First-principles data

Crystal  Symmetry  System  Method  Remark  Result  experiment
double perovskite Sr2CaMoO6  -  Lu at the Sr position (Lu_Sr), substituted fraction x = 1/8  HSEsol  -  calculated widest band gap in the vicinity of the Fermi level 2.872 eV; calculated HOMO-LUMO energy gap ΔE_HL 0.134 eV; net spin magnetisation per cell 1 Bohr magnetons; largest atomic spin magnetic moment 0.521 Bohr magnetons  undoped Sr2CaMoO6 (P21/c): optical gap 2.7 eV (at room temperature, from the onset of optical absorption)
Sr2CoTaO6  Fm-3m, no. 225  Mn at the Co position (Mn_Co), substituted fraction x = 1/4  hybrid DFT (HSE06)  doubtful  calculated widest band gap in the vicinity of the Fermi level 2.271 eV  -
LiSeAsS  Pm, no. 6  neutral Se-on-S antisite (Se_S), 48-site supercell  hybrid DFT (HSE06)  -  calculated widest band gap in the vicinity of the Fermi level 0.530 eV; calculated HOMO-LUMO energy gap ΔE_HL 0.530 eV  -
SnGe2STe2  Pm, no. 6  -  DFT (PBEsol)  -  calculated widest band gap in the vicinity of the Fermi level 0.470 eV; calculated HOMO-LUMO energy gap ΔE_HL 0.470 eV  -